First-principles data

Q: What does r²SCAN give for Ca$_2$SeTe (space group R3m)?
A: The volume per atom is 39.5 Å3/atom.

Q: What does r²SCAN give for CsFeF6 (space group R-3m) (on the lattice of CsOsF6)?
A: The largest on-site spin moment is 2.415 μ_B.

Q: What does SCAN+rVV10 give for FeTi$_3$ (space group Immm)?
A: The volume per atom is 14.7 Å3/atom.

Task: estimate the PBEsol result for Cu4PtAl5 (space group P4/mmm).
Answer: volume per atom 13.3 Å3/atom

Q: What does PBEsol give for FeMn$_3$ (space group Pm-3m)?
A: The ΔH$_f$ is 0.00 eV per atom.

Q: What does r²SCAN give for TiSiO$_4$ (space group Cmmm) (at 20 GPa)?
A: The lowest Γ-point phonon frequency excluding acoustic modes (imaginary reported as negative) is 119.5 1/cm.

Task: estimate the r²SCAN result for CoSi2 (space group P4/mmm).
Answer: lowest Γ-point phonon frequency excluding acoustic modes (imaginary reported as negative) 224.1 1/cm

Task: estimate the rev-vdW-DF2 result for CdZn5STe2Se3 (space group Cm).
Answer: ΔH$_f$ -0.63 eV per atom

Task: estimate the PBEsol result for Al$_2$SrC$_2$ (space group P-3m1) (biaxially strained by +0.8% in the (0001) plane).
Answer: volume per atom 14.1 Å3/atom

Q: What does MACE-MPA-0+D3(BJ) (machine-learned potential) give for MgCdPt2O6 (space group R3)?
A: The volume per atom is 11.4 Å3/atom.

Task: estimate the HISS result for Ti4Rh3Au5 (space group C2/m).
Answer: volume per atom 15.6 Å3/atom

Task: estimate the HSE06 result for TaTi3Au2 (space group Amm2).
Answer: ΔH$_f$ -0.25 eV per atom

Task: estimate the PBEsol result for K$_2$NaBr$_3$ (space group I4/mmm).
Answer: volume per atom 32.3 Å3/atom

Task: estimate the PBEsol result for ilmenite-type TiZnO$_3$ (space group R-3).
Answer: unit cell dimension a 5.068 Å, unit cell dimension c 13.84 Å, density ρ 5.218 g/cm³ and avg. NN distance r$_{NN}$ 1.902 Å
Experiment gives it a = 5.078, c = 13.924 Å (single crystal, single-crystal X-ray diffraction) and a density of 5.16 g/cm³.

Q: What does r²SCAN give for I-Cu2WS4 (space group I-42m)?
A: The calculated lowest direct band-gap energy E$_{dir}$ is 1.944 eV.

Q: What does HSE06 give for Rh$_6$ZrHf (space group P4/mmm)?
A: The density of states within about 0.2 eV of the Fermi energy is 0.549 states/eV per atom.